1. alpha-GeSe (Pnma), sheet, 3 layers: r2SCAN meta-GGA CBM depth below vacuum 3.62 eV; vs measured: GeSe (Pnma): electron affinity = 4.27 eV (ionisation energy less the band gap)
2. (101) PdNi$_2$ surface (I4/mmm), d$_{slab}$ = 7.7 Å: DFT (PBE) vacuum work function 4.69 eV
3. InBi (P4/nmm), under +0.5% of biaxial strain in the (001) plane: DFT-LDA DOS within ~0.4 eV of E$_F$ 0.375 states/eV per atom
4. C15 HfFe2 (Fd-3m), neutral O interstitial, 24-atom cell, Hf-rich: DFT (PBE) (remark: doubtful) formation energy E$_f$ -1.31 eV